Computed values

Within PBEsol, MgYAsO (space group P4/nmm) (remark: without LO-TO splitting) is found to have a highest zone-center phonon of 463 cm⁻¹.
Within BLYP, SnIrZrLi (space group F-43m) (remark: without LO-TO splitting) is found to have a highest zone-center phonon of 362 cm⁻¹.
Ti2ScNaO6 (space group R3) was studied in SevenNet-l3i5+D3(BJ) (machine-learned potential) (remark: without LO-TO splitting), where its highest zone-center phonon equals 780 cm⁻¹.
Within MACE-MPA-0 (machine-learned potential), Co4Pd3Cu (space group Immm) (remark: without LO-TO splitting) is found to have a highest zone-center phonon of 223 cm⁻¹.
Within r²SCAN+D3(BJ), SiH8 (space group I-4m2) (remark: without LO-TO splitting) is found to have a highest zone-center phonon of 4373 cm⁻¹.
Within PET-MAD-S 1.6 (machine-learned potential), NbCdF6 (space group Fm-3m) (remark: without LO-TO splitting) is found to have a highest zone-center phonon of 578 cm⁻¹.
Within PET-OMAD-S (machine-learned potential), AlAg7 (space group Pmmm) (remark: without LO-TO splitting) is found to have a highest zone-center phonon of 223 cm⁻¹.
S (space group I4/mmm) (at 1 GPa) was studied in LDA (remark: without LO-TO splitting), where its highest zone-center phonon equals 732 cm⁻¹. When S (Fddd) at ambient pressure is measured, the highest zone-centre phonon is 477 cm⁻¹ (the highest of the modes with A_g symmetry, below 20 K, by vibrational spectroscopy).
Within PET-OMat-S (machine-learned potential), TaRbBr3 (space group P6_3/mmc) (remark: without LO-TO splitting) is found to have a highest zone-center phonon of 189 cm⁻¹.
Within PET-OMat-S (machine-learned potential), BaNiSi (space group P213) (remark: without LO-TO splitting) is found to have a highest zone-center phonon of 301 cm⁻¹.
Within PET-MAD-S 1.6+D3(BJ) (machine-learned potential), AgLuBaS2Te (space group Cmcm) (remark: without LO-TO splitting) is found to have a highest zone-center phonon of 269 cm⁻¹.
Within PBEsol, Ni4P2O9 (space group Pnma) (remark: doubtful; without LO-TO splitting) is found to have a highest zone-center phonon of 1199 cm⁻¹.
C7H5As (space group Pc) was studied in rVV10 (remark: without LO-TO splitting), where its highest zone-center phonon equals 3329 cm⁻¹.
C9H8INO2S (space group P-1) was studied in HSE06+D3(BJ) (remark: without LO-TO splitting), where its highest zone-center phonon equals 3169 cm⁻¹.
CdLaCsSe3 (space group Cmcm) was studied in PBEsol (remark: without LO-TO splitting), where its highest zone-center phonon equals 197 cm⁻¹.
In2NiIr2Zr3Mg (space group Amm2) was studied in SevenNet-0 (machine-learned potential) (remark: without LO-TO splitting), where its highest zone-center phonon equals 290 cm⁻¹.
Within PET-OMAD-S (machine-learned potential), PbPd6Sb (space group P4/mmm) (remark: without LO-TO splitting) is found to have a highest zone-center phonon of 184 cm⁻¹.
CuAu-type InCuS2 was studied in PET-OMat-S (machine-learned potential) (remark: without LO-TO splitting), where its highest zone-center phonon equals 289 cm⁻¹. As measured, InCuS2 (I-42d) has a highest zone-centre phonon of 328 cm⁻¹ (infrared spectroscopy).
W2TaN3 (space group R32) was studied in PET-MAD-S 1.6 (machine-learned potential) (remark: without LO-TO splitting), where its highest zone-center phonon equals 514 cm⁻¹.
MnMoP2 (space group P63/mmc) was studied in PBEsol (remark: without LO-TO splitting), where its highest zone-center phonon equals 417 cm⁻¹.
Within HSE06, AlHfN (space group P4/nmm) (remark: without LO-TO splitting) is found to have a highest zone-center phonon of 538 cm⁻¹.
Within HSEsol, GaFeMo (space group I4mm) (remark: doubtful; without LO-TO splitting) is found to have a highest zone-center phonon of 299 cm⁻¹.
NiCo2Fe (space group P4/mmm) was studied in PBEsol (remark: without LO-TO splitting), where its highest zone-center phonon equals 290 cm⁻¹.
Within PET-MAD-S 1.6 (machine-learned potential), SnZr2 (space group P6_3/mmc) (remark: without LO-TO splitting) is found to have a highest zone-center phonon of 213 cm⁻¹.